First-principles data

compound, symmetry, functional, remark, result, experiment
ThGe2O6, C2/m, hybrid DFT (HSE06), -, calculated band gap 5.58 eV, -
AgNi2F6, P21/c, DFT (r2SCAN), -, largest atom-resolved magnetic moment 1.68 μB; saturation magnetization 0.00 T; energy change from FM to the most stable non-FM ordering -28 meV per magnetic atom, -
HfMo3Re3, P-6m2, r2SCAN+rVV10, -, V/N 16.2 Å³ per atom, -
La2Mn3RuSi4, C2/m, DFT (r2SCAN), -, density ρ 5.99 g/cm^3; formation energy with respect to competing phases 15 meV atom⁻¹; cohesion energy 4.95 eV per atom; density of states at the Fermi level 0.45 per eV per atom, -
Co2CuAl3, P-3m1, DFT (r2SCAN), -, density ρ 6.04 g/cm^3; formation energy with respect to competing phases 28 meV atom⁻¹; cohesion energy 4.43 eV per atom; density of states at the Fermi level 0.21 per eV per atom, -
Gd2Mg3Au5, R-3m, DFT-PBE, -, B0 74 GPa, -
CaRu3B2, P6/mmm, DFT-PBEsol, -, calculated band gap 0.00 eV, -
ScUO4, R-3m, DFT-PBEsol, the magnetic order is undecided, largest atom-resolved magnetic moment 0.82 μB; saturation magnetization 0.00 T; absolute spin polarisation at the Fermi level 0.0 %; energy change from FM to the most stable non-FM ordering 0.0 meV per magnetic atom, -
NaCrH4, P21, DFT (r2SCAN), -, net spin moment 0.00 Bohr magnetons per atom, -
LaCeTeF4, P63mc, "a learned potential, at 300 K with vibrations, on a structure that the potential relaxed and DFT didn't", -, mean atomic volume at T = 300 K from a machine-learned force field with lattice vibrations 17.65 Å³ per atom, -
V4FeGe3, P-31m, DFT-PBEsol, -, net spin moment 0.00 Bohr magnetons per atom, -
Ni4MnO5, P63/mmc, r2SCAN+U, -, density ρ 6.47 g/cm^3; formation energy with respect to competing phases 35 meV atom⁻¹, -
Ni2P2O7, C2/m, r2SCAN+U, -, formation energy per atom -2.09 eV per atom, -
Y2PtC, R-3m, DFT (r2SCAN), -, density ρ 8.13 g/cm^3; formation energy with respect to competing phases 164 meV atom⁻¹; cohesion energy 6.12 eV per atom; density of states at the Fermi level 0.01 per eV per atom, -
NaTl2GaF6, Fm-3m, r2SCAN+rVV10, -, net spin moment 0.00 Bohr magnetons per atom, -
LaAuTe, P63/mmc, DFT-PBE, -, density ρ 9.05 g/cm^3; formation energy with respect to competing phases 180 meV atom⁻¹; cohesion energy 4.25 eV per atom; density of states at the Fermi level 0.12 per eV per atom, -
Mn4FeCo2, P4/nmm, DFT (r2SCAN), -, density of states at the Fermi level 0.33 per eV per atom, -
LiCo3B2, P6/mmm, DFT (r2SCAN), -, density ρ 5.70 g/cm^3; formation energy with respect to competing phases 113 meV atom⁻¹; cohesion energy 4.77 eV per atom; density of states at the Fermi level 0.48 per eV per atom, -
NaLa3ZnO6, R-3c, DD-r2SCANH with spin-orbit coupling, -, calculated band gap 5.93 eV, -
Li8Fe3Pd9, P4/mmm, DFT (r2SCAN), -, density ρ 7.59 g/cm^3; formation energy with respect to competing phases 21 meV atom⁻¹; cohesion energy 3.50 eV per atom; density of states at the Fermi level 0.33 per eV per atom, -
Ag2Sn2Te3, R-3m, DFT (r2SCAN), -, optical dielectric constant calculated with r2SCAN 28.30, -
Ni2In-type Rb2S, P63/mmc, DFT (r2SCAN), -, V/N 32.7 Å³ per atom, Rb2S (Fm-3m): volume = 37.31 Å³/atom (diffraction)
CrAlP2, I-42d, DFT-PBE, -, largest atom-resolved magnetic moment 2.60 μB; saturation magnetization 0.43 T; absolute spin polarisation at the Fermi level 98 %; energy change from FM to the most stable non-FM ordering 70 meV per magnetic atom, -
Rb2PdI6, Fm-3m, HSEsol, -, calculated band gap 0.50 eV, -